tetragonal TaNbWC3 in I4mm | r2SCAN | lattice constant a 3.137 Å | lattice constant c 13.35 Å | density 12.49 g/cm³ | mean distance to the nearest neighbour 2.191 Å
T2-MgAl2C2 in P-3m1, under an applied pressure of 2 GPa | PBEsol | lattice constant a 3.363 Å | lattice constant c 5.731 Å | density 3.026 g/cm³ | mean distance to the nearest neighbour 2.093 Å | shortest distance from Mg to its first shell of neighbours 2.476 Å | longest distance from Mg to its first shell of neighbours 2.790 Å [measured: MgAl2C2 (P-3m1) at ambient pressure: a = 3.368 Å]
B2 MgPd | PBEsol | lattice constant a 3.141 Å | density 7.005 g/cm³ | mean distance to the nearest neighbour 2.720 Å [measured: a = 3.16 Å (diffraction)]
rock-salt HfN in Fm-3m, at 6 GPa | PBEsol | lattice constant a 4.461 Å | density 14.40 g/cm³ | mean distance to the nearest neighbour 2.231 Å | shortest distance from N to its first shell of neighbours 2.231 Å | longest distance from N to its first shell of neighbours 2.231 Å | change in volume -1.950 % [measured: HfN (Fm-3m) at ambient pressure: density 14 g/cm³; HfN (NaCl type, Fm-3m) at ambient pressure: a = 4.5 Å]
cubic chromium (Cr) in Im-3m, under an applied pressure of 2 GPa | PBEsol | lattice constant a 2.806 Å | density 7.819 g/cm³ | mean distance to the nearest neighbour 2.430 Å | shortest distance from Cr to its first shell of neighbours 2.430 Å | longest distance from Cr to its first shell of neighbours 2.430 Å | change in volume -0.694 % [measured: Cr (bcc, Im-3m) at ambient pressure: density 7140 kg/m³; Cr (α, cI2, Im-3m) at ambient pressure: a = 2.885 Å (298 K)]
rhombohedral ordered Sc0.5In0.5N in R3m | PBEsol | lattice constant a 3.489 Å | lattice constant c 16.88 Å | density 5.256 g/cm³ | mean distance to the nearest neighbour 2.104 Å | shortest distance from N to its first shell of neighbours 2.078 Å | longest distance from N to its first shell of neighbours 2.168 Å
hawleyite (cadmium sulfide), uniaxial strain ε = +3.6% along [111] | PBEsol | lattice constant a 5.862 Å | density 4.772 g/cm³ | mean distance to the nearest neighbour 2.535 Å | shortest distance from S to its first shell of neighbours 2.535 Å | longest distance from S to its first shell of neighbours 2.552 Å | mean transverse strain -1.097 % [measured: unstrained CdS (cubic, F-43m): density 4.82 g/cm³; unstrained CdS (zincblende, F-43m): a = 5.811 Å (300 K)]
tetragonal Ti2VCN2 in I4mm | PBEsol | lattice constant a 2.959 Å | lattice constant c 12.59 Å | density 5.628 g/cm³ | mean distance to the nearest neighbour 2.060 Å
rock-salt barium oxide in Fm-3m, under an applied pressure of 1.5 GPa | PBEsol | lattice constant a 5.456 Å | density 6.272 g/cm³ | mean distance to the nearest neighbour 2.728 Å | shortest distance from Ba to its first shell of neighbours 2.728 Å | longest distance from Ba to its first shell of neighbours 2.728 Å | change in volume -1.823 % [measured: BaO (rock salt, Fm-3m) at ambient pressure: a = 5.53 Å, density 5.992 g/cm³ (298 K, X-ray density)]
tetragonal Pt5InP in P4/mmm | PBEsol | lattice constant a 3.947 Å | lattice constant c 6.980 Å | density 17.12 g/cm³ | mean distance to the nearest neighbour 2.532 Å [measured: a = 3.95, c = 6.981 Å (powder, Rietveld refinement)]
Nowotny–Juza lithium zinc phosphide, under an applied pressure of 12 GPa | PBEsol | lattice constant a 5.435 Å | density 4.274 g/cm³ | mean distance to the nearest neighbour 2.353 Å | shortest distance from Zn to its first shell of neighbours 2.353 Å | longest distance from Zn to its first shell of neighbours 2.353 Å | change in volume -12.11 % [measured: LiZnP (filled zincblende, F-43m) at ambient pressure: a = 5.76 Å]
cubic barium zinc tungstate (Ba2ZnWO6) in Fm-3m, under an applied pressure of 2 GPa | PBEsol | lattice constant a 8.053 Å | density 7.882 g/cm³ | mean distance to the nearest neighbour 2.128 Å | shortest distance from W to its first shell of neighbours 1.926 Å | longest distance from W to its first shell of neighbours 1.926 Å | change in volume -1.321 % [measured: Ba2ZnWO6 (Fm-3m) at ambient pressure: a = 8.116 Å]
zinc selenide (ZnSe), under an applied pressure of 1 GPa | PBEsol | lattice constant a 5.602 Å | density 5.453 g/cm³ | mean distance to the nearest neighbour 2.426 Å | shortest distance from Zn to its first shell of neighbours 2.426 Å | longest distance from Zn to its first shell of neighbours 2.426 Å | change in volume -1.450 % [measured: ZnSe (F-43m) at ambient pressure: a = 5.668 Å (300 K), density 5.27 g/cm³ (Irtran 4)]
zinc-blende GaP in F-43m | PBEsol | lattice constant a 5.437 Å | density 4.161 g/cm³ | mean distance to the nearest neighbour 2.354 Å | mean distance from Ga to its 4 nearest neighbours 2.354 Å [measured: a = 5.447 Å (zincblende, 300 K), density 4130 kg/m³ (cubic -43m)]
Zr3Al in Pm-3m | PBEsol | lattice constant a 4.329 Å | density 6.153 g/cm³ | mean distance to the nearest neighbour 3.061 Å | shortest distance from Zr to its first shell of neighbours 3.061 Å | longest distance from Zr to its first shell of neighbours 3.061 Å [measured: a = 4.392 Å (diffraction), density 5.971 g/cm³ (X-ray density)]
cubic rubidium (Rb) in Im-3m, under an applied pressure of 6 GPa | PBEsol | lattice constant a 4.481 Å | density 3.156 g/cm³ | mean distance to the nearest neighbour 3.880 Å | shortest distance from Rb to its first shell of neighbours 3.880 Å | longest distance from Rb to its first shell of neighbours 3.880 Å | change in volume -47.81 % [measured: Rb (Im-3m) at ambient pressure: density 1531 kg/m³ (293 K); Rb (bcc, A2, Im-3m) at ambient pressure: a = 5.62 Å (100 K)]